Simulation summary

We ran r2SCAN+rVV10 on monoclinic Ag2ZnGeTe4 in Pc and found that its volume is 30 A^3/atom.
When monoclinic AgAuSb2Te4 in C2/c is calculated with r2SCAN, the volume is 32 A^3/atom.
When L10 CoPt in P4/mmm is calculated with r2SCAN, the volume is 13 A^3/atom. As measured, CoPt (P4/mmm) has a volume of 13.34 Å³/atom (diffraction).
When cubic thallium phosphide (TlP) in F-43m is calculated with HSE06+D3, the volume is 26 A^3/atom.
When tetragonal CoMn3N4 in I4/mmm is calculated with r2SCAN, the volume is 9 A^3/atom.
We ran r2SCAN+U on rhombohedral CaMn4O5 in R-3m and found that its volume is 11 A^3/atom.
When tetragonal K6NiC8 in I4/mmm is calculated with r2SCAN+rVV10, the volume is 26 A^3/atom.
We ran r2SCAN on cubic ScMgAu2 in Fm-3m and found that its volume is 18 A^3/atom.